First-principles data

Rb3Ac3PaSe8 [R-3m] was studied in r²SCAN+rVV10, where its site-resolved magnetic moment (Pa) equals 0.98 μB.
CsCl-type neptunium monoarsenide [Pm-3m] was studied in r2SCAN meta-GGA, where its site-resolved magnetic moment (Np) equals 3.76 μB and its site-resolved magnetic moment (As) equals -0.25 μB. Experimentally, NpAs (NaCl type, Fm-3m) has an ordered moment of 2.5 μB (for Np).
Within r2SCAN meta-GGA, AsN2Np2 [P-3m1] is found to have a site-resolved magnetic moment (Np) of 2.41 μB, a site-resolved magnetic moment (As) of -0.32 μB and a site-resolved magnetic moment (N) of -0.23 μB.
Within r²SCAN+U, F6FeSnZn [C2] is found to have a site-resolved magnetic moment (Fe) of 3.43 μB.
F6FrZn2 [P-31m] was studied in r2SCAN meta-GGA, where its site-resolved magnetic moment (Zn) equals 0.16 μB and its site-resolved magnetic moment (F) equals 0.12 μB.
Within r2SCAN meta-GGA, YMnAl4 [Pmma] is found to have a site-resolved magnetic moment (Y) of -0.11 μB and a site-resolved magnetic moment (Mn) of 2.08 μB.
Within r2SCAN meta-GGA, Cs2CaZn3F12 [R-3m] is found to have a site-resolved magnetic moment (Zn) of 0.23 μB.
Within r²SCAN+U, CrF6LiTl2 [Fm-3m] is found to have a site-resolved magnetic moment (Cr) of 2.43 μB.
MnPd3Pt4 [I4/mmm] was studied in r2SCAN meta-GGA, where its site-resolved magnetic moment (Mn) equals 4.09 μB and its site-resolved magnetic moment (Pt) equals 0.26 μB.
Within r2SCAN meta-GGA, shandite-type Ni3Pb2Se2 [R-3m] is found to have a site-resolved magnetic moment (Ni) of 0.11 μB.
EuNa3Nb2O12Ti2 [P1] was studied in r2SCAN meta-GGA, where its site-resolved magnetic moment (Eu) equals 5.98 μB.
GaNbRhRu [F-43m] was studied in r2SCAN meta-GGA, where its site-resolved magnetic moment (Nb) equals 0.11 μB, its site-resolved magnetic moment (Ru) equals 0.35 μB and its site-resolved magnetic moment (Rh) equals 0.42 μB.
Within r²SCAN+U, F6GaPu [Fm-3m] is found to have a site-resolved magnetic moment (Pu) of 4.40 μB.
Within r2SCAN meta-GGA, Ti9Cr4Fe [P63/mmc] is found to have a site-resolved magnetic moment (Fe) of 0.98 μB.
GaMnV6 [Pm-3] was studied in r2SCAN meta-GGA, where its site-resolved magnetic moment (V) equals 0.34 μB and its site-resolved magnetic moment (Mn) equals -2.55 μB.
Within r²SCAN+rVV10, MnPaRbS3 [Cmcm] is found to have a site-resolved magnetic moment (Mn) of 3.61 μB and a site-resolved magnetic moment (Pa) of -0.86 μB.
BaCoNa2O8V2 [P-3] was studied in r²SCAN+U, where its site-resolved magnetic moment (Co) equals 2.62 μB and its site-resolved magnetic moment (V) equals 0.04 μB. In experiments on BaCoNa2O8V2 (P-3m1), the ordered moment is 2.2 μB (for Co, 0.3 K, neutron powder diffraction).
Fe3Ta2Y [P4/mmm] was studied in r2SCAN meta-GGA, where its site-resolved magnetic moment (Y) equals -0.14 μB and its site-resolved magnetic moment (Ta) equals -0.05 μB.
Within r2SCAN meta-GGA, Ni5IrCu2 [Immm] is found to have a site-resolved magnetic moment (Ir) of 0.62 μB.
Rb2FeCl2F2 [C2/m] was studied in r²SCAN+U, where its site-resolved magnetic moment (Fe) equals 3.33 μB, its site-resolved magnetic moment (Cl) equals 0.04 μB and its site-resolved magnetic moment (F) equals 0.05 μB.
Within r2SCAN meta-GGA, Ba5In2Sr5 [C2/m] is found to have a site-resolved magnetic moment (In) of -0.08 μB.
Within r2SCAN meta-GGA, Na3NbF7 [Cm] is found to have a site-resolved magnetic moment (Nb) of 0.51 μB.
Within r2SCAN meta-GGA, F6IrMg [R-3] is found to have a site-resolved magnetic moment (Ir) of 0.52 μB and a site-resolved magnetic moment (F) of 0.04 μB.
Mn3IrTe8 [R-3m] was studied in r²SCAN+rVV10, where its site-resolved magnetic moment (Mn) equals 3.56 μB and its site-resolved magnetic moment (Ir) equals -0.13 μB.
Within r²SCAN+rVV10, Y6VBi2 [P-62m] is found to have a site-resolved magnetic moment (V) of 2.66 μB.
Within r²SCAN+U+rVV10, Cl7Cr2Rb3 [I4/mmm] is found to have a site-resolved magnetic moment (Cr) of 3.55 μB.
CsIrCl6 [R-3m] was studied in r²SCAN+rVV10, where its site-resolved magnetic moment (Ir) equals 0.90 μB and its site-resolved magnetic moment (Cl) equals 0.11 μB.
LiCe(BH4)3Cl [I-43m] was studied in r2SCAN meta-GGA, where its site-resolved magnetic moment (Ce) equals 0.92 μB.
Within r²SCAN+rVV10, CLa3Sb [P63/mmc] is found to have a site-resolved magnetic moment (La) of 0.08 μB and a site-resolved magnetic moment (C) of -0.05 μB.
Within r²SCAN+U, F11Np2Sn [Ibam] is found to have a site-resolved magnetic moment (Np) of 2.96 μB.
Within r²SCAN+rVV10, Br18Cs2EuNb6 [R-3] is found to have a site-resolved magnetic moment (Eu) of 6.78 μB.
Sc2Co17C2 [C2/m] was studied in r2SCAN meta-GGA, where its site-resolved magnetic moment (Sc) equals -0.12 μB and its site-resolved magnetic moment (C) equals 0.03 μB.